Calculated properties

Compound  Space group  measured  Functional  Remark  Calculated band gap [eV]
Au5Ca4Ge3  Cm  -  DFT-r2SCAN  -  0.0
Ag2SeSrTe  P3m1  -  DFT-HSE06  -  1.2
FeMg4O5  P-1  -  DFT-HSE06  -  2.9
AlGeNaSe3  P21/m  -  DFT-HSE06  -  1.6
FrHo5S8  C2/m  -  DFT-HSE06  4f levels left out  3.0
GdScBr6  C2  -  DFT-HSE06  -  4.2
C10H9N3O4  P-1  -  DFT-HSE06  -  3.1
bismuth antimonide  Pmma  -  DFT-HSE06  -  0.0
Li4FeSiO6  C2  -  DFT-HSE06  -  3.4
PbS8Ti4  R-3m  -  DFT-HSE06  -  0.0
Fe3Co  Immm  -  DFT-r2SCAN  -  0.0
C3H7N3O4S  P21/c  -  DFT-HSE06  -  6.3
yttrium carbonate fluoride  P-62m  -  DFT-r2SCAN  -  5.3
F2KO2V  P21/m  -  DFT-HSE06  -  3.5
Al2CoNb  P4/mmm  -  DFT-r2SCAN  -  0.0
CaGe3Zn4  P4/mmm  -  DFT-r2SCAN  -  0.0
As2Ce2O2VZn  P-4m2  -  DFT-HSE06  -  0.0
F6HSnTl  P1  -  DFT-HSE06  -  5.5
magnesium molybdate  Cmcm  MgMoO4 (C2/m): optical gap = 4.97 eV (the energy at which the edge's Urbach tails converge, from 100 to 500 K, by optical absorption, on a single crystal)  DFT-HSE06  -  5.4
Bi2CaO6Zr  R3  -  DFT-HSE06  -  4.3
Nb6Te8Zn  P-3  -  DFT-HSE06  -  0.0
Br5C2Ce2La2  C2/m  -  DFT-HSE06  -  0.0
mullite-type Mn2NdO5  -  -  DFT-HSE06  4f levels left out  3.1
BiGaS4Sr  P21/m  -  DFT-HSE06  -  2.4